Simulation summary

When LuYOsMg in F-43m, no. 216 is calculated with DFT-PBEsol, the bulk modulus is 96 GPa.
When YInO3 in R32 is calculated with DFT-r2SCAN, the bulk modulus is 161 GPa.
We ran MACE-MPA-0 (machine-learned potential) on CrTaO4 in Cmmm and found that its bulk modulus is 204 GPa. In the lab, CrTaO4 (alloy, P42/mnm) shows a bulk modulus of 181 GPa.
When ZrNiGe in F-43m, no. 216 (on the lattice of TiNiGe) is calculated with DFT-PBEsol, the bulk modulus is 250 GPa.
When Au2BiSn in P-6m2, no. 187 is calculated with PET-OMAD-S (machine-learned potential), the bulk modulus is 84 GPa.
When GeS in Fm-3m is calculated with DFT (LDA), the bulk modulus is 76 GPa. Experimentally, GeS (alpha-SnS type, Pnma) has a bulk modulus of 40.7 GPa.
We ran PET-OMat-S (machine-learned potential) on Ta2VO6 in Cmmm and found that its bulk modulus is 183 GPa.
We ran PET-OMat-S (machine-learned potential) on PdNi3Si4 in Pm and found that its bulk modulus is 158 GPa.